Computed values

Q: What does r²SCAN give for SrZnSn in P6₃/mmc?
A: The DOS near EF (about ±0.2 eV) is 0.207 states/eV per atom.

Q: What does PBEsol give for VPt₂ in I4/mmm?
A: The mean atomic volume is 15 A^3/atom.
Measurements on VPt2 (Immm) find a volume of 14.39 Å³/atom (diffraction).